[rVV10] Rb3Sb2Br9 (#164): formation energy from the elements = -1.14 eV/atom
[r²SCAN+D3] FeI2 (P-3m1) (remark: D3 may have made this false): formation energy from the elements = -0.33 eV/atom [observed: formation enthalpy = -113 kJ/mol (298 K)]
[DFT-LDA] PdPb2 (#140): formation energy from the elements = -0.21 eV/atom
[B3LYP] URu2Si2 (#139): formation energy from the elements = -1.00 eV/atom
[r2SCAN meta-GGA] BaNd2Ti3O10 (#11) (remark: it relaxed far from the starting structure): formation energy from the elements = -3.54 eV/atom
[r²SCANh] LiBaB9O15 (R-3c): formation energy from the elements = -2.73 eV/atom
[r²SCANh] HgIn2S4 thiospinel: formation energy from the elements = -0.67 eV/atom
[DFT (PBE)] GdPd (Cmcm): formation energy from the elements = -0.87 eV/atom [observed: formation enthalpy = -165.2 kJ/mol, or -0.8561 eV/atom (powder, direct synthesis calorimetry)]